First-principles data

γ-MoC [P-6m2], Li substituting for Mo, 1 in 18 by r2SCAN+rVV10 → substitution energy 3.90 eV
CsCl-type VRu by LDA+SOC → density of states within about 0.4 eV of the Fermi level 1.637 states/eV per atom
Chevrel-phase Mo3Se4 by hybrid DFT (HSE06) → theoretical widest gap near the Fermi level 1.454 eV, theoretical gap between filled and empty levels 0.124 eV [expt.: band gap = 0 eV (Chevrel phase, a metal, no gap)]
Hg3Zn3Se2S2Te2 [Cm] by Stillinger-Weber (force field) → volume 26.2 Å³ per atom
SrCuGe [P-6m2], (11-20) surface, 10.4 Å film by hybrid DFT (HSE06) → density of states within about 0.2 eV of the Fermi level 0.525 states/eV per atom
gold silver antimonide Au5AgSb [P4/mmm] by HISS → density of states within about 0.4 eV of the Fermi level 0.292 states/eV per atom
USbS [P4/nmm], (100) surface, 4.0 Å film by DFT-PBEsol → surface energy 0.84 J/m²
InGaS2Se [Cmc2_1], free-standing 2D crystal, 3-layer-thick film by SCAN+rVV10 (remark: doubtful: the cell may not be fully relaxed) → theoretical band gap 2.06 eV
calcium indium oxide Ca4In2O [I4_1/amd] by DFT (LDA) → density of states within about 0.4 eV of the Fermi level 0.356 states/eV per atom
H4MnAs3NS6 [R3] by PBE0 → theoretical widest gap near the Fermi level 3.505 eV, theoretical gap between filled and empty levels 3.505 eV, largest spin moment on one atom 4.497 μB [expt.: band gap = 2.08 eV (optical absorption edge)]
FeNi5 intermetallic [P4/mmm], (110) facet, t_film = 3.5 Å by DFT (r2SCAN) → surface energy 2.46 J/m²
Rh6Al6Si2Ge [R-3] by DFT-PBEsol → longitudinal speed of sound in a polycrystal 6.421 km/s, transverse speed of sound in a polycrystal 3.362 km/s, elastic Debye temperature 455.3 K